Calculated properties

damiaoite (PtIn2), +2.25% strain applied along the [110] axis by rVV10 (remark: without LO-TO splitting) → highest phonon wavenumber at q = 0 (without LO–TO splitting) 128 1/cm
Al2In3Ga3N8 in No. 156 by r²SCAN (remark: without LO-TO splitting) → highest phonon wavenumber at q = 0 (without LO–TO splitting) 815 1/cm
Au3InSnBi in No. 146 by HSE06 (remark: without LO-TO splitting) → highest phonon wavenumber at q = 0 (without LO–TO splitting) 150 1/cm
Ca2AlO4 in No. 139 by SevenNet-0 (machine-learned potential) (remark: without LO-TO splitting) → highest phonon wavenumber at q = 0 (without LO–TO splitting) 682 1/cm
Y2Ni2Ga in No. 71, biaxially strained by -0.75% in the (001) plane by PET-OMat-S (machine-learned potential) (remark: without LO-TO splitting) → highest phonon wavenumber at q = 0 (without LO–TO splitting) 213 1/cm
cobalt(II) telluride in No. 194, same cell size and shape as CrTe by r²SCAN (remark: without LO-TO splitting) → highest phonon wavenumber at q = 0 (without LO–TO splitting) 121 1/cm
CuGaI4 in No. 82, at a pressure of 0.5 GPa by HSE06 (remark: without LO-TO splitting) → highest phonon wavenumber at q = 0 (without LO–TO splitting) 219 1/cm
RuGe2 in No. 12, at a pressure of 10 GPa by PBEsol (remark: without LO-TO splitting) → highest phonon wavenumber at q = 0 (without LO–TO splitting) 364 1/cm
Y3Au3Ag3Al2Ga in Imm2, +2.4% uniaxial strain along [001] by PET-MAD-S 1.6 (machine-learned potential) (remark: without LO-TO splitting) → highest phonon wavenumber at q = 0 (without LO–TO splitting) 213 1/cm
K2ThGeSeS3 in No. 6 by r²SCAN (remark: without LO-TO splitting) → highest phonon wavenumber at q = 0 (without LO–TO splitting) 286 1/cm
YTiGe in No. 129 by PET-OMat-S (machine-learned potential) (remark: without LO-TO splitting) → highest phonon wavenumber at q = 0 (without LO–TO splitting) 263 1/cm
NiWO4 in P2/c, +3% biaxial strain in the (100) plane by r²SCAN (remark: not the ground state; without LO-TO splitting) → highest phonon wavenumber at q = 0 (without LO–TO splitting) 863 1/cm; vs experiment: unstrained NiWO4 (monoclinic wolframite, P2/c): highest zone-centre phonon 892 cm⁻¹ (single crystal, 300 K, polarized Raman scattering)
ScAl2CNO in No. 166, -3% strain applied along the [11-20] axis by SevenNet-l3i5+D3(BJ) (machine-learned potential) (remark: without LO-TO splitting) → highest phonon wavenumber at q = 0 (without LO–TO splitting) 762 1/cm
BeCd3STe3 in No. 156 by MACE-MPA-0 (machine-learned potential) (remark: without LO-TO splitting) → highest phonon wavenumber at q = 0 (without LO–TO splitting) 430 1/cm
Sr4SSe3 in No. 65, same cell size and shape as Ba4SSe3 by r²SCAN (remark: without LO-TO splitting) → highest phonon wavenumber at q = 0 (without LO–TO splitting) 155 1/cm
Cu3ZnGa2 in No. 123, same cell size and shape as Ir3ZnGa2 by PET-OMat-S (machine-learned potential) (remark: without LO-TO splitting) → highest phonon wavenumber at q = 0 (without LO–TO splitting) 160 1/cm
CdZn3SSe3 in No. 156 by Stillinger-Weber (force field) (remark: without LO-TO splitting) → highest phonon wavenumber at q = 0 (without LO–TO splitting) 429 1/cm
BeAgVO4 in No. 82 by r²SCAN (remark: without LO-TO splitting) → highest phonon wavenumber at q = 0 (without LO–TO splitting) 902 1/cm
BaLuTe2 in No. 166 by MACE-MPA-0 (machine-learned potential) (remark: without LO-TO splitting) → highest phonon wavenumber at q = 0 (without LO–TO splitting) 117 1/cm
gamma-germanium(IV) nitride in No. 227, -2% strain applied along the [001] axis by PET-OMAD-S (machine-learned potential) (remark: without LO-TO splitting) → highest phonon wavenumber at q = 0 (without LO–TO splitting) 829 1/cm; vs experiment: unstrained Ge3N4 (Fd-3m): highest zone-centre phonon 854 cm⁻¹ (polycrystal, Raman)
Cr3Ge in No. 223, (111) biaxial strain, ε_∥ = -4.5%, ε_⊥ = 0 by HSE06 (remark: without LO-TO splitting) → highest phonon wavenumber at q = 0 (without LO–TO splitting) 406 1/cm
Zr2Te in No. 164 by LDA (remark: without LO-TO splitting) → highest phonon wavenumber at q = 0 (without LO–TO splitting) 246 1/cm
AgAlSiSe4 in I-4, -1% uniaxial strain along [001] by PBEsol (remark: without LO-TO splitting) → highest phonon wavenumber at q = 0 (without LO–TO splitting) 413 1/cm
B7N4P3 in I-4m2 by PBEsol (remark: without LO-TO splitting) → highest phonon wavenumber at q = 0 (without LO–TO splitting) 1056 1/cm